DFT results

Calculations on LaPdZn2Si (space group I4mm) with DFT-PBEsol yield a cell volume per atom of 18 Å3/atom.
Experimentally, OsP2 (Pnnm) has a volume of 14.64 Å³/atom (diffraction). Calculations on marcasite-type OsP2 (space group Pnnm) with DFT-r2SCAN yield a cell volume per atom of 15 Å3/atom.
Calculations on Na2PtSe2 (space group Cmc2_1) ([010] axis strained uniaxially by -1.2%) with DFT (LDA) yield a cell volume per atom of 21 Å3/atom.
Experimentally, ZrB2 (P6/mmm) has a volume of 10.18 Å³/atom (diffraction). Calculations on AlB2-type ZrB2 with TPSS yield a cell volume per atom of 10 Å3/atom.